First-principles data

Sr3SiO5 (P-43m)
functional: evGW0@r²SCAN
calculated smallest valence-to-conduction band gap at the same k-point: 5.119 eV

Li6AsBi (P-6m2, no. 187)
functional: r2SCAN
calculated smallest valence-to-conduction band gap at the same k-point: 1.643 eV

BaSeBr (Immm, no. 71)
functional: B3PW91
calculated smallest valence-to-conduction band gap at the same k-point: 3.239 eV

SnB2TiO6 (R-3, no. 148), +1.6% (11-20) biaxial strain
functional: HSE06
calculated smallest valence-to-conduction band gap at the same k-point: 3.374 eV

Sr3SiO (Imma, no. 74)
functional: N12-SX
calculated smallest valence-to-conduction band gap at the same k-point: 0.520 eV
experimental value: Sr3SiO (Pnma): band gap = 0.84 eV (powder, diffuse reflectance)

HgTl2PbCl4 (C2/m, no. 12)
functional: HSE06
calculated smallest valence-to-conduction band gap at the same k-point: 3.393 eV
harmonic mean of the directional hole effective masses: 0.600 m₀

Tl2PdHgCl6 (C2/m, no. 12), +1.5% [001]/[010] shear strain
functional: HSE06
calculated smallest valence-to-conduction band gap at the same k-point: 2.944 eV

ordered KAlSe1.5Te0.5 (C2, no. 5)
functional: PBEsol
calculated smallest valence-to-conduction band gap at the same k-point: 2.494 eV

4H-SnS2
functional: DD-r²SCANH
calculated smallest valence-to-conduction band gap at the same k-point: 2.614 eV
experimental value: SnS2 (CdI2 type, P-3m1): smallest direct gap = 2.88 eV (single crystal, forbidden direct transitions, optical absorption)

TiSnO4 (I41/amd)
functional: BEEF-vdW
calculated smallest valence-to-conduction band gap at the same k-point: 2.505 eV

ScGaAlN3 (P3m1)
functional: M06-SX
calculated smallest valence-to-conduction band gap at the same k-point: 3.647 eV

CsLiI2 (P4/nmm), -3% uniaxial strain along [001]
functional: evGW0@r²SCAN
calculated smallest valence-to-conduction band gap at the same k-point: 6.488 eV